Calculated properties

PET-OMat-S (machine-learned potential) gives monoclinic TaMo2CN2 [Cm, monoclinic] a formation energy of -0.6 eV per atom. r2SCAN+D3(BJ) gives trigonal Rb2TeO3 [P321, trigonal] a volume of 22 Å³ per atom. When Rb2TeO3 (C2/m) is measured, the volume is 22.73 Å³/atom (diffraction). GGA-PBEsol predicts that Be3Cd3S5Se [P3m1] (remark: doubtful) has a lattice thermal conductivity along the c axis at 300 K of 2.057 W/(m K). r²SCAN predicts that cubic CoIn4 [Pm-3m, cubic] has a volume of 24 Å³ per atom. GGA-PBEsol predicts that monoclinic InNbO4 [C2/m, monoclinic] (constrained to the GaNbO4 lattice) (remark: without LO-TO splitting) has a highest zone-center phonon of 1004 cm⁻¹. In the lab, unstrained InNbO4 (P2/c) shows a highest zone-centre phonon of 817 cm⁻¹ (powder, Raman spectroscopy). PET-OMat-S (machine-learned potential) gives monoclinic GeSn2Se6 [C2/m, monoclinic] (remark: doubtful: it includes the strain energy of another functional's geometry) a formation energy of -0.2 eV per atom. r2SCAN+rVV10 predicts that beta-Sn [I4_1/amd, tetragonal] has a resistivity times mean free path, ρλ (in the basal plane) of 8.417 10⁻¹⁶ Ω m² and a resistivity times mean free path, ρλ (along c) of 9.414 10⁻¹⁶ Ω m². SevenNet-0 (machine-learned potential) gives tetragonal CaCu2P4 [I4/mmm, tetragonal] an elastic constant C44 of 9.50 GPa, a Poisson's ratio (Hill average) of 0.418, a longitudinal speed of sound in a polycrystal of 4.701 km/s, a transverse speed of sound in a polycrystal of 1.766 km/s and an elastic Debye temperature of 227.0 K.